Calculated properties

At the r2SCAN+U level, FeVO4 [C2221] shows a volume of 21 Å³/atom. Experimentally, FeVO4 (Cmcm) has a volume of 11.86 Å³/atom (diffraction).
At the DFT (r2SCAN) level, C2SSr2 [Cmme] shows a volume of 23 Å³/atom.
At the DFT-PBE level, BiGdPd6 [Fm-3m] shows a volume of 18 Å³/atom.
At the DFT (r2SCAN) level, HfLu2N4Y [P4/mmm] shows a volume of 13 Å³/atom.
According to DFT (r2SCAN), K3TaSe6 [P1] (no spin) has a volume of 33 Å³/atom.
At the DFT (r2SCAN) level, BCV3 [Cmcm] shows a volume of 10 Å³/atom.
At the r2SCAN+rVV10 level, CsKPt2Te4 [Cm] shows a volume of 32 Å³/atom.
At the r2SCAN+rVV10 level, NbSTa [P4mm] shows a volume of 17 Å³/atom.
According to DFT (r2SCAN), B2BaRu2 [Fddd] has a volume of 16 Å³/atom.
According to r2SCAN+rVV10, Cl3TlZn [Cmcm] has a volume of 23 Å³/atom.
According to r2SCAN+U, CuF6Ni [P21/c] has a volume of 11 Å³/atom.
According to r2SCAN+U, Cl2F5K3Ni2 [I4/mmm] has a volume of 16 Å³/atom.
According to DFT (r2SCAN), Sc3Cu4Si2B2 [Immm] has a volume of 13 Å³/atom.
At the HSEsol level, cesium titanium(IV) bromide [Fm-3m] shows a volume of 34 Å³/atom.
At the r2SCAN+U level, CuLiMnO4 [Imma] shows a volume of 10 Å³/atom.
At the DFT (r2SCAN) level, H5LaPt [Pmc21] shows a volume of 10 Å³/atom.
At the DFT (r2SCAN) level, Na2Fe5O9 [P-3m1] shows a volume of 13 Å³/atom.
At the HSEsol level, Ba2HgSe2 [P4/nmm] shows a volume of 33 Å³/atom.
According to DFT (r2SCAN), Na2PPt [P63/mmc] has a volume of 19 Å³/atom.
At the DFT (r2SCAN) level, Hf2KLaS6 [P-31m] shows a volume of 30 Å³/atom.
At the DFT (r2SCAN) level, BeCa2N2 [I4/mmm] shows a volume of 14 Å³/atom.
According to r2SCAN+U, La2YCrO6 [P21/c] has a volume of 14 Å³/atom.
According to r2SCAN+rVV10, As3Gd4NaS2 [R-3m] has a volume of 25 Å³/atom.
According to DFT (r2SCAN), NaS2V [R3m] has a volume of 18 Å³/atom. When it is measured, the volume is 16.98 Å³/atom (diffraction).
At the DFT-PBE level, KMoF4 [Cmcm] shows a volume of 18 Å³/atom.
At the r2SCANh level, BCuS2 [Pna21] shows a volume of 14 Å³/atom.
At the DFT (r2SCAN) level, Fe2O4Sr [Cm] shows a volume of 14 Å³/atom. Experiment gives Fe2O4Sr (P21/c) a volume of 14.32 Å³/atom (diffraction).
According to r2SCAN+rVV10, VOF2·H2O [Imm2] has a volume of 11 Å³/atom.
At the DFT (r2SCAN) level, Br6CsRbTc2 [Fm-3m] shows a volume of 33 Å³/atom.
At the r2SCAN+U level, manganese metavanadate [C2/c] shows a volume of 14 Å³/atom. Measurements on MnV2O6 (C2/m) find a volume of 11.39 Å³/atom (diffraction).
According to DFT (r2SCAN), cupric oxide [P6222] has a volume of 10 Å³/atom. In the lab, CuO (C2/c) shows a volume of 10.11 Å³/atom (diffraction).
At the DFT (r2SCAN) level, CuNaS3Ti [Cmcm] shows a volume of 18 Å³/atom.